Computed values

formula; symmetry; case; functional; remark; result; experimental value
SiAsS; P-1; -; LDA; doubtful: it relaxed to a cell whose proportions differ from the given one's by over 8%; average volume per atom 21.3 Å³/atom; -
SiC₂N₄; Pn3̄m; at 1 GPa; HSE; -; average volume per atom 20.7 Å³/atom; -
TaPtTl; F-43m; -; MS2; -; enthalpy of formation -0.11 eV per atom; -
Ta5MoSi2; P-4m2; -; optB86b-vdW; -; density of states within about 0.2 eV of the Fermi energy 0.886 states/eV per atom; -
GaAlAsSb; Pmc2₁; -; LDA; without LO-TO splitting; highest Γ-point phonon frequency 354 1/cm; -
BaTaNbO₆; Cm; -; PET-MAD-S 1.6+D3(BJ) (machine-learned potential); -; average volume per atom 15.5 Å³/atom; -
Cu4SnGeS6; Cm; +2% biaxial strain in the (100) plane; r²SCAN; -; lowest optical-branch frequency at the BZ center (negative for an imaginary mode) 60.73 1/cm; -
Sc₂MnAgC; P4/mmm; -; HSE; -; average volume per atom 16.7 Å³/atom; -
tantalum trialuminide; Pm3̄m; -; LDA; -; "density of states within about 0.2 eV of the Fermi energy 0.526 states/eV per atom; avg. Fermi velocity vF 5.806 10⁵ m/s"; -
NbSiP; P4/nmm; +3% shear, axes [001] and [110]; GGA-PBEsol; -; "density of states within about 0.2 eV of the Fermi energy 0.195 states/eV per atom; ΔE vs. the undeformed cell 1.486 meV per atom; shear stress component 1.636 GPa"; -
Mn₂NiAl₃; P4/mmm; -; r²SCAN; doubtful; enthalpy of formation -0.44 eV per atom; -
chalcopyrite zinc germanium arsenide; -; -; vdW-DF3-opt2; -; enthalpy of formation -0.13 eV per atom; formation enthalpy -73.2 kJ/mol
CuBiW2O8; P1; -; PET-MAD-S 1.6+D3(BJ) (machine-learned potential); -; average volume per atom 13.1 Å³/atom; volume 13.12 Å³/atom (diffraction)
Y₄AsP₂Se; P2/m; +1.5% (001) biaxial strain; HSE; -; average volume per atom 23.8 Å³/atom; -
La₂CoRh₂Ni; C2/m; -; r²SCAN; -; "longitudinal sound speed in the polycrystalline material 4.282 km/s; polycrystalline shear wave velocity 1.869 km/s; elastic Debye temperature θD 243.1 K"; -
Mo3Al5; Cmmm; -; GGA-PBEsol; -; enthalpy of formation -0.15 eV per atom; -
ScZn2; P-62m; -; HSEsol; doubtful: it includes the strain energy of another functional's geometry; total-energy difference E − E_P6/mmm 15.66 meV per atom; -
Nb₂IrPt₅; I4/mmm; [100] axis strained uniaxially by -1%; HSE; -; average volume per atom 15.3 Å³/atom; -
CuHg₂GaTe₄; I4̄2m; -; HSE; -; mh* (harmonic average over directions) 0.109 m0; -
InGa₃P₄; Amm2; -; HSE; -; calculated band gap 1.71 eV; -
AlHfZn; I4mm; -; r²SCAN; -; "ρ_calc 8.865 g/cc; mean nearest-neighbour (NN) spacing 2.747 angstrom; unit cell dimension a 3.027 angstrom; c lattice constant 11.07 angstrom; mean bond length between the Al site and its 12 nearest neighbours 2.873 angstrom"; -
InAlN₂; P3m1; +1% (112̄0) biaxial strain, out-of-plane dimension fixed; evGW0@r2SCAN; -; calculated lowest direct bandgap 1.991 eV; Al0.5In0.5N (alloy, wurtzite, P63mc): optical gap 2.56 eV (film, sputtered on sapphire, degenerate n-type 10^20-10^21 cm-3, Burstein-Moss shifted)
Ba2Cu2Cd2S5; C2/m; +1% uniaxial strain along [001]; r²SCAN; -; "lowest optical-branch frequency at the BZ center (negative for an imaginary mode) 40.44 1/cm; direction-averaged optical dielectric constant 6.176; long-wavelength refractive index n∞ averaged over polarisation directions 2.485"; -
V₄WOs; Cmmm; -; AM05; -; density of states within about 0.2 eV of the Fermi energy 0.488 states/eV per atom; -